Simulation summary

[HSE06 hybrid DFT] iron orthosilicate olivine: shear modulus (isotropic average) = 44.7 GPa, Young's modulus (isotropic average) = 121 GPa, ν_iso = 0.352, C11 = 171 GPa, C12 = 95.5 GPa, C13 = 91.6 GPa; vs observed: shear modulus = 50.9 GPa (olivine, single crystal, 298 K, Hill average of single-crystal constants, resonance), Young's modulus = 141 GPa (296 K, from the bulk modulus and Poisson's ratio measured by Chung), Poisson's ratio = 0.336 (300 K, isotropic aggregate average, from elastic constants)